Calculated properties

| Compound | Symmetry | Case | Method | Average volume per atom [Å3/atom] | experiment |
|---|---|---|---|---|---|
| Cu2Sb-type AlMnGe | P4/nmm, tetragonal | -0.75% biaxial strain in the (001) plane | PBEsol | 14 | unstrained AlMnGe (P4/nmm): volume = 15.15 Å³/atom (diffraction) |
| Bi2Ge2O7 | C2/m, monoclinic | - | PBEsol | 15 | - |